DFT results

| compound | space group | measured | functional | result |
|---|---|---|---|---|
| V3Mo2Ru | P4/mmm | - | DFT-PBEsol | C33 441.7 GPa; C44 62.92 GPa; polarization-averaged intraband plasma energy 6.293 eV; ab-plane unscreened plasma frequency 6.530 eV; ħω_p,c 5.791 eV; ρ × λ (directional average) 7.248 10⁻¹⁶ Ω m² |
| SrCaGe | F4̄3m, No. 216 | SrCaGe (Pnma): volume = 30.77 Å³/atom (diffraction) | PET-OMat-S (machine-learned potential) | atomic volume 34.6 Å³ per atom |